Simulation summary

HfO2 (P21212), (010) surface, 10.3 Å film | HSEsol | calculated smallest direct gap: 3.704 eV; vs measured: bulk HfO2 (phase not stated): smallest direct gap = 5.9 eV
orthorhombic tridymite (SiO₂) (C222₁, orthorhombic), (110) face, 13.2 Å thin film | HSE06@PBE | calculated smallest direct gap: 3.502 eV; vs measured: bulk SiO2 (P42/mnm): optical gap = 8.75 eV (single crystal, 290 K, optical absorption threshold)
trigonal ordered Cd₀.₅Zn₀.₅S₀.₅Se₀.₅ (112̄0) surface (P3m1, trigonal), 4.1 Å thin film | PBE0@PBE | calculated smallest direct gap: 4.173 eV; vs measured: Cd0.5Zn0.5S0.5Se0.5 (wurtzite, P63mc): band gap = 2.43 eV (film, 300 K, optical transmission)
ilmenite-type LiTaO₃ (112̄0) surface (R3̄, rhombohedral), 7.9 Å thin film | HSE06@PBE | calculated smallest direct gap: 6.002 eV; vs measured: bulk LiTaO3 (R3c): smallest direct gap = 4.9 eV (298 K)
monoclinic Sc₄AlGaN₆ (010) surface (C2/m, monoclinic), 9.2 Å thin film | r²SCAN0 | calculated smallest direct gap: 2.936 eV
hexagonal CaCdAsBr (112̄0) surface (P6̄m2, hexagonal), 4.8 Å thin film | PBE+D3(BJ) | calculated smallest direct gap: 2.026 eV
monoclinic ordered Ge₀.₈Si₀.₂ (100) surface (C2/m, monoclinic), 17.2-Å-thick slab passivated with hydrogen | DFT-PBEsol (remark: doubtful) | calculated smallest direct gap: 0.822 eV; vs measured: Ge0.8Si0.2 (hexagonal (lonsdaleite, 2H) random alloy, P63/mmc): band gap = 0.57 eV (nanostructure, 4 K, photoluminescence)
trigonal ordered Mg₀.₅Cd₀.₂₅Zn₀.₂₅O (P3m1, trigonal) | HSE06@PBE | calculated smallest direct gap: 2.356 eV
rhombohedral SnCdSSe (R3m, rhombohedral), two-dimensional crystal, 3 ML | HSE06@PBE | calculated smallest direct gap: 1.227 eV
monoclinic Hf₂TiSnS₈ (Pm, monoclinic), two-dimensional crystal, layer number N = 1 | PBE+D3(BJ) | calculated smallest direct gap: 0.892 eV
monoclinic HfPtS₄ (P2/m, monoclinic), two-dimensional crystal, 2 ML | PW91 (remark: doubtful: the cells may differ in a second way, such as a distortion that only some of them made, so their differences needn't come from the stated change) | calculated smallest direct gap: 1.240 eV
tetragonal BeO (110) surface (P4₂/mnm, tetragonal), 8.2 Å thin film | DFT-PBEsol (remark: doubtful: the cell's symmetry or starting geometry may have kept it from a lower structure) | calculated smallest direct gap: 2.107 eV; vs measured: bulk BeO (wurtzite, P63mc): band gap = 10.6 eV
HfGeTe4 (Cmc21), (110) surface, 3.8 Å film | PBE0@PBE | calculated smallest direct gap: 2.806 eV
rhombohedral InAlCTe (112̄0) surface (R3m, rhombohedral), 7.2 Å thin film | DFT-PBEsol | calculated smallest direct gap: 0.562 eV
Sr2MgWO6 (I4/m) | HSE06@PBE | calculated smallest direct gap: 4.765 eV; vs measured: optical gap = 3.6 eV (at room temperature, from the onset of optical absorption)
trigonal ordered Ga₀.₅Al₀.₅N (112̄0) surface (P3m1, trigonal), 7.9 Å thin film | DFT (LDA) | calculated smallest direct gap: 2.022 eV
AlAsN2O (Cc), (010) surface, 11.6 Å film | DFT-PBEsol | calculated smallest direct gap: 2.188 eV
pyrite-type RuS₂ (001) surface, 5.6 Å thin film | DFT-r2SCAN | calculated smallest direct gap: 1.200 eV; vs measured: bulk RuS2 (Pa-3): smallest direct gap = 1.85 eV
wurtzite Si₀.₅Ge₀.₅ | HSE06@PBE | calculated smallest direct gap: 1.099 eV
monoclinic Sc₂O₃ (C2/m, monoclinic) | DFT-PBEsol | calculated smallest direct gap: 3.937 eV; vs measured: Sc2O3 (Ia-3): optical gap = 5.65 eV (polycrystal, Tauc analysis of the UV absorption edge)
monoclinic BiSb₃Se₃Te₃ (Cm, monoclinic), two-dimensional crystal, 2 ML | HSE06@PBE | calculated smallest direct gap: 0.641 eV
rhombohedral InGaS₃ (101̄0) surface (R32, rhombohedral), 3.7 Å thin film | PBE+D4 | calculated smallest direct gap: 1.725 eV; vs measured: bulk InGaS3 (P61): band gap = 2.73 eV (imaging spectroscopic ellipsometry)
rhombohedral ZnSiN₂ (112̄0) surface (R3m, rhombohedral), 9.2 Å thin film | PBE0@PBE | calculated smallest direct gap: 3.175 eV
rhombohedral ordered Hg₀.₈Zn₀.₂Te (112̄0) surface (R3m, rhombohedral), 4.5 Å thin film | DFT-HSE06 | calculated smallest direct gap: 2.102 eV